Formula; Space group; System; Method; Remark; Result; experiment
TiMoSe2Te2; -; atomically thin sheet; GGA-PBEsol; -; E_vac − E_F 4.68 eV; -
PtIrSi2; Pm; -; GGA-PBEsol; -; electronic density of states near the Fermi level (within about 0.4 eV) 0.166 states/eV per atom; -
Li2InPb; Fm-3m; -; PBE+D3; -; atomic volume 20.2 A^3/atom; -
ordered RuGe0.5Si0.5; P2_1; -; GGA-PBEsol; -; "lattice parameter a 4.755 angstrom; b-axis length 4.763 angstrom; unit-cell parameter c 4.771 angstrom; mass per unit volume 9.311 g/cm³; mean nearest-neighbour (NN) spacing 2.412 angstrom; β (conventional cell) 90.95 deg"; -
ordered Ge0.25Si0.75O2; C2/m; (100) in-plane biaxial strain of -1%; rigid-ion Morse (force field); -; atomic volume 8.5 A^3/atom; -
MgI2O6; P3; (0001) in-plane biaxial strain of +0.8%; PBE+D3(BJ); -; "lattice parameter a 5.632 angstrom; unit-cell parameter c 4.659 angstrom; mass per unit volume 4.854 g/cm³; mean nearest-neighbour (NN) spacing 1.869 angstrom; shortest bond length from O to its first coordination sphere 1.837 angstrom; distance from O to its farthest first-shell neighbor 2.090 angstrom"; -
α-PbO2-type SnO2; Pbcn; -; LDA; -; "mass per unit volume 7.138 g/cm³; lattice parameter a 4.713 angstrom; b-axis length 5.705 angstrom; ⟨d_NN⟩ (Sn site, 7-fold coordination) 2.228 angstrom"; "a = 4.714, b = 5.727, c = 5.214 Å (powder, X-ray diffraction, on the paper's own axes); SnO2 (phase not stated): density 6950 kg/m³, or 6.95 g/cm³ (tetragonal)"
CuSe; P4/nmm; -; rev-vdW-DF2; -; "electronic density of states near the Fermi level (within about 0.2 eV) 0.698 states/eV per atom; ⟨v_F⟩ 4.433 10⁵ m/s"; -
TaC; P3m1; -; PET-OMAD-S (machine-learned potential); -; atomic volume 13.8 A^3/atom; TaC (Fm-3m): volume 11.04 Å³/atom (diffraction)
Al3V3N8; R-3m; -; HSE; -; calculated band gap 1.18 eV; -
CuNiSeTe; R3m; -; PET-OMat-S (machine-learned potential); -; formation energy -0.08 eV atom⁻¹; -
SnGe2Se3; Cm; shear strain of +1.5% between the [001] and [010] directions; LAK; -; calculated minimum direct band gap 0.386 eV; -
AuGaSeTe; P3m1; -; PET-MAD-S 1.6 (machine-learned potential); without LO-TO splitting; highest Γ-point phonon frequency 259 cm-1; -
In3GaBr3; Pm-3m; -; GGA-PBE; -; "electronic density of states near the Fermi level (within about 0.2 eV) 0.289 states/eV per atom; isotropic shear modulus μ (Hill approximation) 7.52 GPa; polycrystalline Young's modulus (Hill) 20.31 GPa; elastic constant C11 57.14 GPa; elastic constant C12 5.53 GPa; elastic constant C44 2.16 GPa"; -
orthorhombic tridymite (SiO2); C2221; -1.5% uniaxial strain along [010]; rigid-ion Morse (force field); -; "total energy per atom referenced to zero strain 0.979 meV atom⁻¹; stress along the uniaxial loading direction (positive for tension) -1.354 GPa"; -
NaLaTi2O6; I-42m; (001)-plane biaxial strain: +2.4%, cell clamped out of plane; GGA-PBEsol; -; "minimum optical phonon frequency ω_min at the Γ point (imaginary modes negative) -165.8 cm-1; mean clamped-ion dielectric constant 6.683; static refractive index n(0) averaged over directions 2.585"; -